Calculated properties

Q: What does PBEsol give for Mg2Zn3O5 (R3m)?
A: The formation energy is -1.93 eV/atom.

Q: What does PBEsol give for ErGeS (P4/nmm)?
A: The volume is 20.1 Å³/atom.

Q: What does r²SCAN give for BaPt3Si2 (P6/mmm)?
A: The calculated band gap is 0.00 eV.

Task: estimate the r2SCAN-L result for Ru4PtAl5 (P4/mmm).
Answer: volume 13.6 Å³/atom

Task: estimate the r²SCAN result for CoPt2Ni (P4/mmm).
Answer: density of states within about 0.2 eV of the Fermi level 0.749 states/eV per atom, mean Fermi velocity 4.002 10⁵ m/s, spin polarisation near the Fermi level -58.48 % and largest spin moment on one atom 2.213 μB

Task: estimate the AM05 result for TiNi (P4/nmm).
Answer: density of states within about 0.2 eV of the Fermi level 1.218 states/eV per atom and mean Fermi velocity 1.960 10⁵ m/s

Q: What does r²SCAN give for AgB (R-3m)?
A: The density is 7.993 g/cm³, the mean distance to the nearest neighbour is 2.197 Å, the lattice constant a is 2.993 Å, the lattice constant c is 19.06 Å and the mean distance from the Ag site to its 6 nearest neighbours is 2.668 Å.

Q: What does r²SCAN give for KNa2CaH5 (Immm)?
A: The electron effective mass is 0.66 m_e.

Q: What does LDA give for 3R-WS2 (R3m)?
A: The calculated band gap is 0.94 eV.
When it is measured, the optical gap is 2.07 eV (3R).

Q: What does r²SCAN give for InAu2Bi (Pmmn) (remark: without LO-TO splitting)?
A: The highest zone-center phonon is 166 cm-1.

Task: estimate the r²SCAN result for ScCo3B2 (P6/mmm).
Answer: lattice constant a 4.880 Å, lattice constant c 2.916 Å, density 6.721 g/cm³, mean distance to the nearest neighbour 2.159 Å, shortest distance from Co to its first shell of neighbours 2.027 Å and longest distance from Co to its first shell of neighbours 2.027 Å
Experimentally, ScCo3B2 (P6/mmm) has a = 4.889, c = 2.977 Å (diffraction).

Q: What does r²SCAN give for Ca2Zr2PbGeO10 (P1)?
A: The electron effective mass is 0.83 m_e.

Task: estimate the PBEsol result for CaLiYIn (F-43m).
Answer: density of states within about 0.2 eV of the Fermi level 0.645 states/eV per atom, mean Fermi velocity 3.557 10⁵ m/s, shear modulus (Hill average) 27.11 GPa, Young's modulus (Hill average) 66.61 GPa, elastic constant C11 61.96 GPa and elastic constant C12 30.39 GPa

Task: estimate the r²SCAN result for SrMgCu (P4/nmm).
Answer: resistivity times mean free path, ρλ (along c) 25.07 10⁻¹⁶ Ω m²

Task: estimate the PBEsol result for CaWO4 (I41/a) (+0.75% shear strain between [001] and [110]).
Answer: lowest optical phonon at the zone centre (negative if imaginary) 76.60 cm⁻¹, mean electronic relative permittivity 3.930 and long-wavelength refractive index (mean over directions) 1.982
In experiments on unstrained CaWO4 (scheelite, I41/a), the electronic permittivity is 3.65 (in the basal plane) and the refractive index is 1.926 (at 589 nm, mean of highest and lowest indices).

Q: What does PBEsol give for Sc4Zn3CdSn4 (Imm2)?
A: The density is 6.695 g/cm³, the mean distance to the nearest neighbour is 2.785 Å, the lattice constant a is 4.605 Å, the lattice constant b is 12.89 Å, the lattice constant c is 8.048 Å and the mean distance from Zn to its 3 nearest neighbours is 2.652 Å.

Task: estimate the PBEsol result for TiFe2Ga (Fm-3m).
Answer: magnetic moment 0.22 μB/atom

Task: estimate the HSE06 result for RbNaAuBi (Ama2).
Answer: volume 34.4 Å³/atom

Q: What does PET-MAD-S 1.6 (machine-learned potential) give for CsNa2BN2 (I4/mmm)?
A: The formation energy is -0.67 eV/atom.

Task: estimate the optB88-vdW result for WMoS4 (P-6m2) (+4.5% biaxial strain in the (0001) plane, other dimensions held) (remark: doubtful: the gap is so narrow that the bands may be crossed or inverted).
Answer: calculated band gap 0.12 eV
Measurements on unstrained WMoS4 (alloy, P63/mmc) find a band gap of 1.4 eV (photoluminescence at ambient conditions).

Task: estimate the LDA result for ZrGa2 (P6/mmm) (+4.5% shear strain between [0001] and [11-20]).
Answer: calculated band gap 0.00 eV

Task: estimate the r²SCAN result for Cu2GaZn3 (P-4m2) (on the lattice of Cu2GaAl3).
Answer: density of states within about 0.2 eV of the Fermi level 0.312 states/eV per atom, Drude plasma energy (mean over directions) 8.942 eV, Drude plasma energy (in the basal plane) 9.050 eV, Drude plasma energy (along c) 8.724 eV, resistivity times mean free path, ρλ (mean over directions) 7.560 10⁻¹⁶ Ω m² and resistivity times mean free path, ρλ (in the basal plane) 7.414 10⁻¹⁶ Ω m²

Task: estimate the HSE06 result for Ti5S4 (I4/m).
Answer: density of states within about 0.4 eV of the Fermi level 0.533 states/eV per atom

Q: What does PBEsol give for Mn2FeSi (Pmmm) (remark: doubtful)?
A: The bulk modulus is 238 GPa.